a learned potential, at 300 K with vibrations, on a structure that the potential relaxed and DFT didn't predicts that Li3Au2In3 (space group R3m) has a volume at 300 K with vibrations by a learned potential of 17.81 Å³ per atom.
a learned potential, at 300 K with vibrations, on a structure that the potential relaxed and DFT didn't gives Ba2MnTe3 (space group Pnma) a volume at 300 K with vibrations by a learned potential of 36.45 Å³ per atom. In the lab, it shows a volume of 36.36 Å³/atom (diffraction).
a learned potential, at 300 K with vibrations, on a structure that the potential relaxed and DFT didn't gives sulvanite Cu3NbS4 (space group P-43m) a volume at 300 K with vibrations by a learned potential of 20.73 Å³ per atom. Experimentally, Cu3NbS4 (P-43m) has a volume of 20.80 Å³/atom (294 K, diffraction).
a learned potential, at 300 K with vibrations, on a structure that the potential relaxed and DFT didn't predicts that Be2TeSe (space group I-42d) has a volume at 300 K with vibrations by a learned potential of 19.49 Å³ per atom.
a learned potential, at 300 K with vibrations, on a structure that the potential relaxed and DFT didn't gives ZrNb3C4 (space group R-3m) a volume at 300 K with vibrations by a learned potential of 11.54 Å³ per atom.
a learned potential, at 300 K with vibrations, on a structure that the potential relaxed and DFT didn't gives CoAl2O4 (space group Fd-3m) a volume at 300 K with vibrations by a learned potential of 9.50 Å³ per atom.
a learned potential, at 300 K with vibrations, on a structure that the potential relaxed and DFT didn't predicts that CdZnSi2P4 (space group I-4) has a volume at 300 K with vibrations by a learned potential of 20.01 Å³ per atom.
a learned potential, at 300 K with vibrations, on a structure that the potential relaxed and DFT didn't gives Ti3Sn (space group Pm-3m) a volume at 300 K with vibrations by a learned potential of 18.08 Å³ per atom.